First-principles data

VSc₃O₆ (R3) | r²SCAN | density 4.131 g/cm³ | mean distance to the nearest neighbour 2.040 Å | lattice constant a 5.273 Å | lattice constant c 14.12 Å | mean distance from V to its 6 nearest neighbours 2.037 Å | mean distance from Sc to its 6 nearest neighbours 2.131 Å
Ni₂TiTaSr₂As₄ (C222) | r²SCAN | density 6.645 g/cm³ | mean distance to the nearest neighbour 2.645 Å | lattice constant a 5.605 Å | lattice constant b 13.07 Å | lattice constant c 5.601 Å | mean distance from Ta to its 8 nearest neighbours 2.646 Å
Ga₃Ag₂RhY₃ (P6̄2m) | r²SCAN | density 7.171 g/cm³ | mean distance to the nearest neighbour 2.750 Å | lattice constant a 7.108 Å | lattice constant c 4.204 Å | mean distance from Ag to its 9 nearest neighbours 2.956 Å
IrZrSi (Pnma) | r²SCAN | density 10.75 g/cm³ | mean distance to the nearest neighbour 2.566 Å | lattice constant a 6.568 Å | lattice constant b 3.962 Å | lattice constant c 7.395 Å | mean distance from Si to its 9 nearest neighbours 2.657 Å; vs measured: a = 6.557, b = 3.942, c = 7.413 Å (orthorhombic Co2Si-type, Pnma setting, powder X-ray diffraction, on the paper's own axes)
MoTi₃ZrC₄ (Cm) | r²SCAN | density 5.880 g/cm³ | mean distance to the nearest neighbour 2.087 Å | lattice constant a 9.724 Å | lattice constant b 4.485 Å | lattice constant c 6.858 Å | β of the conventional cell 134.3 °
BAl₂InSb₂As₂ (P2) | r²SCAN | density 4.847 g/cm³ | mean distance to the nearest neighbour 2.368 Å | mean distance from Al to its 4 nearest neighbours 2.575 Å | mean distance from In to its 4 nearest neighbours 2.686 Å
Ni₉Ti₂Zr₄ (Cm) | r²SCAN | density 7.744 g/cm³ | mean distance to the nearest neighbour 2.496 Å | lattice constant a 8.563 Å | lattice constant b 11.47 Å | lattice constant c 6.051 Å | β of the conventional cell 134.5 °
CuNiZn2Si (P2/m) | r²SCAN | density 7.036 g/cm³ | mean distance to the nearest neighbour 2.397 Å | lattice constant a 5.048 Å | lattice constant b 3.901 Å | lattice constant c 6.737 Å | β of the conventional cell 90.19 °
Bi₅Sc₁₀Sb₃Te₂ (Amm2) | r²SCAN | density 6.661 g/cm³ | mean distance to the nearest neighbour 2.952 Å | lattice constant a 5.952 Å | lattice constant b 5.952 Å | lattice constant c 29.77 Å | mean distance from Bi to its 6 nearest neighbours 2.983 Å
HgAg₂GeTeS₃ (P1) | r²SCAN | density 5.920 g/cm³ | mean distance to the nearest neighbour 2.400 Å | lattice constant a 5.872 Å | lattice constant b 6.046 Å | lattice constant c 6.950 Å | mean distance from Te to its 4 nearest neighbours 2.748 Å
TlNi₃Y₂Ge₄ (P4̄m2) | r²SCAN | density 8.104 g/cm³ | mean distance to the nearest neighbour 2.539 Å | mean distance from Tl to its 8 nearest neighbours 2.785 Å
Ag₆GeSO₈ (I4₁/amd) | r²SCAN | density 6.561 g/cm³ | mean distance to the nearest neighbour 1.861 Å | lattice constant a 6.979 Å | lattice constant c 18.29 Å | mean distance from Ge to its 4 nearest neighbours 1.767 Å; vs measured: a = 7.149, c = 18.063 Å (diffraction)
NiCo₃Ti₄Si₄ (Pm) | r²SCAN | density 5.812 g/cm³ | mean distance to the nearest neighbour 2.377 Å | lattice constant a 6.113 Å | lattice constant b 3.670 Å | lattice constant c 6.868 Å | β of the conventional cell 90.38 °
BiBa₂Li₈Sb₃ (Pm) | GGA-PBEsol | density 4.420 g/cm³ | mean distance to the nearest neighbour 2.890 Å | lattice constant a 8.229 Å | lattice constant b 4.753 Å | lattice constant c 9.111 Å | β of the conventional cell 107.5 °
SnAu₄SiSb₂ (Imma) | GGA-PBEsol | density 11.56 g/cm³ | mean distance to the nearest neighbour 2.674 Å | lattice constant a 8.111 Å | lattice constant b 11.06 Å | lattice constant c 7.543 Å | mean distance from Si to its 6 nearest neighbours 2.584 Å
GaAlCu₂Y (Fmm2) | GGA-PBEsol | density 6.183 g/cm³ | mean distance to the nearest neighbour 2.550 Å | mean distance from Ga to its 5 nearest neighbours 2.417 Å | mean distance from Al to its 5 nearest neighbours 2.412 Å
Ba4Zn6TlGaSn8 (I-42m) | r²SCAN | density 6.762 g/cm³ | mean distance to the nearest neighbour 2.931 Å | lattice constant a 6.882 Å | lattice constant c 22.46 Å | mean distance from Ga to its 4 nearest neighbours 2.761 Å | mean distance from Tl to its 4 nearest neighbours 2.963 Å
Sn₂SiTeSe₂S (Cm) | HSE | density 4.279 g/cm³ | mean distance to the nearest neighbour 2.383 Å | lattice constant a 10.07 Å | lattice constant b 7.902 Å | lattice constant c 6.464 Å | β of the conventional cell 118.4 °
CoFeNb₁₀ (I4/mmm) | r²SCAN | density 8.556 g/cm³ | mean distance to the nearest neighbour 2.780 Å | lattice constant a 4.595 Å | lattice constant c 19.19 Å | mean distance from Fe to its 8 nearest neighbours 2.733 Å | mean distance from Co to its 8 nearest neighbours 2.733 Å
WPd2Au2 (Cm) | r²SCAN | density 16.58 g/cm³ | mean distance to the nearest neighbour 2.725 Å | lattice constant a 9.013 Å | lattice constant b 3.884 Å | lattice constant c 6.375 Å | β of the conventional cell 134.8 °
Ni₇Ca₃Ge₂ (R3̄m) | r²SCAN | density 6.221 g/cm³ | mean distance to the nearest neighbour 2.521 Å | lattice constant a 5.198 Å | lattice constant c 23.14 Å | mean distance from Ge to its 6 nearest neighbours 2.369 Å
Al₂Ti₆PN (C2/m) | r²SCAN | density 4.202 g/cm³ | mean distance to the nearest neighbour 2.279 Å | lattice constant a 10.87 Å | lattice constant b 3.212 Å | lattice constant c 8.742 Å | β of the conventional cell 91.21 °
TaPt4 (I4/m) | r²SCAN | density 20.49 g/cm³ | mean distance to the nearest neighbour 2.772 Å | lattice constant a 6.300 Å | lattice constant c 3.925 Å | mean distance from Pt to its 12 nearest neighbours 2.806 Å
Ga₃Al₅Rh₈ (P1) | r²SCAN | density 8.761 g/cm³ | mean distance to the nearest neighbour 2.509 Å | lattice constant a 6.781 Å | lattice constant b 6.787 Å | lattice constant c 6.791 Å | mean distance from Al to its 13 nearest neighbours 2.754 Å